{"formula": "Na₂ZrAs₂", "sg": "P-3m1", "xc": "EV93", "remark": "doubtful: the gap is so narrow that the bands may be crossed or inverted", "calculated minimum direct band gap [eV]": 0.499}
{"formula": "hafnia", "sg": "P4₂/nmc", "case": "+1.2% biaxial strain in the (100) plane", "xc": "rev-vdW-DF2", "calculated minimum direct band gap [eV]": 4.639, "expt.": "unstrained HfO2 (monoclinic, P21/c): smallest direct gap = 5.61 eV (powder, 300 K, diffuse reflectance)"}
{"formula": "SrZnAsF", "sg": "P4/nmm", "case": "on the lattice of BaZnAsF", "xc": "HSE06@PBE", "calculated minimum direct band gap [eV]": 1.350}
{"formula": "zinc blende gallium arsenide", "sg": "F-43m", "case": "+2% biaxial strain in the (110) plane", "xc": "ωB97X", "calculated minimum direct band gap [eV]": 4.991, "expt.": "unstrained GaAs (cubic, F-43m): band gap = 1.42 eV (direct)"}
{"formula": "LuLiO₂", "sg": "P6₃/mmc", "xc": "DD-r²SCANH+SOC", "calculated minimum direct band gap [eV]": 5.893}
{"formula": "YTlSSe", "sg": "P-6m2", "case": "-2.4% uniaxial strain along [0001]", "xc": "N12", "calculated minimum direct band gap [eV]": 2.259}
{"formula": "NbTe₂H", "sg": "R3m", "xc": "DFT-LDA", "calculated minimum direct band gap [eV]": 1.400}
{"formula": "Fr₂RbH₃", "sg": "I4/mmm", "case": "-2% biaxial strain in the (100) plane", "xc": "HSE", "calculated minimum direct band gap [eV]": 3.025}